Computed values

Compound & Space group & Case & Method & Remark & Result & measured \\
\hline
CdH5Rb3 & I4/mcm & under biaxial strain of +1.6% in the (001) plane & r²SCAN & - & strain perpendicular to the (001) plane -1.090 % & - \\
CdHgSe4Zn2 & Amm2 & - & r²SCAN & without LO-TO splitting & highest Γ-point phonon frequency 199 1/cm & - \\
Al2Ir3Mn3Ta3Tl & Imm2 & under biaxial strain of -2.25% in the (001) plane & r²SCAN & - & total energy per atom referenced to zero strain 18.55 meV atom⁻¹; average in-plane stress (tensile positive) -9.082 GPa & - \\
CdS5SeZn5 & P3m1 & - & GGA-PBEsol & - & bulk modulus B 72 GPa & - \\
boron trichloride & P63/m & 2 GPa & rVV10 & - & calculated minimum vertical band gap 4.500 eV & - \\
AgCuBi & F-43m & - & HISS & - & calculated band gap 0.00 eV & - \\
ZnCdGa4O8 & C2/m & - & GGA-PBEsol & doubtful & directionally averaged hole effective mass (harmonic mean) 1.551 m_e & - \\
MgNb2Ni3 & P4/mmm & under biaxial strain of -0.8% in the (001) plane & r²SCAN & - & a-axis lattice constant 2.743 angstrom; c 10.99 angstrom; ρ 7.752 g/cm^3; ⟨d_NN⟩ 2.658 angstrom; shortest Ni–neighbor distance in the first coordination shell 2.637 angstrom; distance from Ni to its farthest first-shell neighbor 2.743 angstrom & - \\
Al2Mg3Pd4 & P-3m1 & - & PET-MAD-S 1.6 (machine-learned potential) & - & formation enthalpy -0.73 eV atom⁻¹ & - \\
SnHfO3 & R3m & - & HSE12 & - & calculated band gap 4.04 eV & - \\
LaPtYZn & Amm2 & - & GGA-PBEsol & - & mean atomic volume 23.6 Å^3/atom & - \\
Al4AsP3 & P3m1 & - & GGA-PBEsol & - & formation enthalpy -0.53 eV atom⁻¹ & - \\
Ag2H6N2IBr & Pm & - & r²SCAN & - & mean bond length at the Br site for 4-fold coordination 2.665 angstrom; mean bond length at the I site for 4-fold coordination 2.771 angstrom & - \\
high-cristobalite aluminum phosphate & - & - & r²SCAN & - & calculated band gap 6.05 eV & AlPO4 (phase not stated): optical gap 8.1 eV \\
Co2InMn & Fm-3m & - & WC & - & DOS near E_F (about ±0.2 eV) 0.993 states/eV per atom; average band velocity magnitude at E_F 1.904 10⁵ m/s; near-E_F spin polarization 12.49 %; maximum spin magnetic moment on a single atom 2.950 μB & - \\
GeIn3 & I4/mmm & - & HSE & doubtful: it relaxed to a cell whose proportions differ from the given one's by over 8% & formation enthalpy 0.15 eV atom⁻¹ & - \\
SSe3Sn4 & R-3m & -3.6% [1-100] uniaxial strain, lateral dimensions fixed & r²SCAN & - & calculated band gap 0.00 eV & unstrained SSe3Sn4 (alloy, Pnma): band gap 0.94 eV (300 K) \\
Al2As3Ga & C2221 & - & GFN1-xTB (tight binding) & - & G_Hill 28.62 GPa; Young's modulus (Voigt–Reuss–Hill average) 74.57 GPa; Poisson's ratio (Voigt–Reuss–Hill average) 0.303; empirically estimated Vickers hardness 4.321 GPa; aggregate compressional wave velocity V_P 4.852 km/s; transverse wave speed c_T in a polycrystalline solid 2.580 km/s & - \\
Se2Te & C2 & -0.8% uniaxial strain parallel to [010] & HSE06+D3 & - & calculated minimum vertical band gap 1.793 eV & - \\
AgGa3 & P4/mmm & - & GGA-PBEsol & without LO-TO splitting & highest Γ-point phonon frequency 161 1/cm & - \\
Zr3TiC & Pm-3m & - & WC & - & calculated band gap 0.00 eV & - \\
Lu2MgO6Ti & R-3 & - & HSE & - & calculated band gap 5.09 eV & - \\
AlGa2N4Sc & Amm2 & - & MACE-MPA-0 (machine-learned potential) & - & lowest ω_opt(Γ) (< 0 if imaginary) 118.3 1/cm & - \\
HfSnTi2 & Cmcm & - & r²SCAN & - & formation enthalpy -0.34 eV atom⁻¹ & - \\
SSe2Sr3 & P-3m1 & 1 GPa & HSE & - & calculated minimum vertical band gap 3.713 eV & - \\
CdTe5Zn4 & R3m & - & revPBE0+SOC & - & calculated minimum vertical band gap 2.333 eV & - \\
LiBeAs & P4/nmm & - & r²SCAN & - & mean atomic volume 14.4 Å^3/atom & volume 14.57 Å³/atom (diffraction) \\
BaGeMn & P4/nmm & 4 GPa & WC & - & calculated band gap 0.00 eV & - \\
CHfNbZn & P-3m1 & - & r²SCAN & - & ρ 9.399 g/cm^3; ⟨d_NN⟩ 2.384 angstrom; a-axis lattice constant 3.204 angstrom; c 13.86 angstrom; ⟨d_NN⟩ (Zn site, 12-fold coordination) 3.054 angstrom & - \\
In3S4Ta & I-43m & - & HSE & - & calculated minimum vertical band gap 2.833 eV & - \\
chalcopyrite copper gallium telluride & - & +1.5% uniaxial strain parallel to [110] & DD-PBE0 & - & calculated band gap 0.81 eV & unstrained CuGaTe2 (chalcopyrite, I-42d): band gap 1.18 eV \\
Cu4InMn & F-43m & +1% uniaxial strain parallel to [110] & r2SCAN+rVV10 & - & magnetic moment per atom 0.70 Bohr magnetons per atom & - \\